r²SCAN+rVV10 predicts that Ag2HfBr5Cl in Cm has an average volume per atom of 28 Å³/atom. TM gives ScAlN2 in R3m an average volume per atom of 12 Å³/atom. r²SCAN gives monoclinic Ca3Hf2ZrN6 in C2/m an average volume per atom of 13 Å³/atom. r²SCAN+D4 gives T′-lanthanum copper oxide (+2% biaxial strain in the (110) plane) an average volume per atom of 15 Å³/atom. In the lab, unstrained La2CuO4 (Cmce) shows a volume of 13.63 Å³/atom (diffraction). PBEsol gives B4P2AsSb in Pmm2 (at 5 GPa) an average volume per atom of 13 Å³/atom. MACE-MPA-0 (machine-learned potential) gives hexagonal SrIn5 in P6/mmm an average volume per atom of 29 Å³/atom. PET-OMAD-S+D3(BJ) (machine-learned potential) predicts that monoclinic Ag2HgSnSeS3 in Cm has an average volume per atom of 24 Å³/atom. PBEsol predicts that cubic Cs2KMoI6 in Fm-3m has an average volume per atom of 44 Å³/atom. PBEsol predicts that zinc-blende indium mononitride (+1.6% biaxial strain in the (001) plane) has an average volume per atom of 16 Å³/atom. In experiments on unstrained InN (P63mc), the volume is 15.39 Å³/atom (diffraction). PBEsol predicts that monoclinic CoAuBi3 in P21/m (+2% biaxial strain in the (001) plane) has an average volume per atom of 24 Å³/atom. vdW-DF3-opt1 predicts that NaCl-type magnesium telluride (+3% biaxial strain in the (111) plane) has an average volume per atom of 27 Å³/atom. Experiment gives unstrained MgTe (P63mc) a volume of 32.42 Å³/atom (diffraction). vdW-DF2 predicts that tetragonal CsKMg2As2 in P4mm has an average volume per atom of 32 Å³/atom. HSE06 predicts that tetragonal ZrZnPb2 in P4/mmm (at 1.5 GPa) has an average volume per atom of 23 Å³/atom. SOGGA11 predicts that cubic TaRu2In in Fm-3m has an average volume per atom of 16 Å³/atom. HSE06 predicts that trigonal GaSiO3 in P-31m has an average volume per atom of 11 Å³/atom. r²SCAN gives orthorhombic NbRuMo2 in Imm2 an average volume per atom of 16 Å³/atom.